formula	space group	case	functional	remark	calculated band gap [eV]	observed
CoOF	P4_12_12	on the lattice of TiOF	HSEsol	-	1.72	-
VNi3Se4	P-42m	+1% biaxial strain in the (001) plane	WC	-	0.00	-
B5Al3PSb7	Pmm2	-1.6% uniaxial strain along [100]	WC	-	0.00	-
GeS2	P2_1/c	-	Hartree-Fock	-	10.01	GeS2 (phase not stated): band gap = 3.4 eV
BaVO3	Cmmm	-	HSE06	-	0.00	-
Sb4TeSe3Cl4	P3m1	-1.6% biaxial strain in the (0001) plane	BEEF-vdW	-	1.26	-
Mg2CdS2Te	Cmc2_1	on the lattice of Mg2ZnS2Te	CAM-B3LYP	-	6.09	-
Ga2F3	C2/m	-	HSE06	-	2.90	-
pilsenite (Bi4Te3)	-	-	HSE12s	-	0.00	-
FePt4Pd	P4/mmm	spins parallel	PBEsol	-	0.00	-
SnS2	P-6m2	-	evGW@r2SCAN	-	1.47	SnS2 (CdI2 type, berndtite, P-3m1): band gap = 2.2 eV
YCoZn4	F-43m	-	WC	-	0.31	-
MgCl2	-	sheet, +0.5% biaxial strain in its plane	evGW0@r2SCAN	doubtful	10.29	-
AgCrP2S6	P2/c	-1.2% uniaxial strain along [001]	HSE12s	not the ground state	2.24	unstrained AgCrP2S6 (P2/c): optical gap = 1.32 eV (300 K, absorption onset from transmission and reflection)
MgTaRuCu	F-43m	-	HSE06	-	0.00	-
Zr2MoSiC4	P3m1	-	HSE06	-	0.00	-
Pd5Cu3	P63/mcm	-	r2SCAN+D3(BJ)-ATM	-	0.00	-
RbSeO2F	P2_1/m	-0.8% biaxial strain in the (001) plane	HSE06	-	5.19	-
Sr2LuFeO6	Fm-3m	+2% biaxial strain in the (001) plane	HSE06	not the ground state	1.40	-
ilmenite-type ZnTiO3	R-3	R-3 order with 25% unlike pairs	HSE06	-	4.83	ZnTiO3 (R-3): band gap = 3.1 eV
MnAu9Cu2	P4/mmm	at 5 GPa	PBEsol	-	0.00	-
Au7Al	P-1	-	HISS	-	0.00	-
SbO2IF8	P2_1/c	at 4 GPa	HSE06+D3(BJ)	-	4.96	-
zinc-blende MgTe	-	-	HSE06	-	3.26	band gap = 3.4 eV (zincblende, direct, low temperature)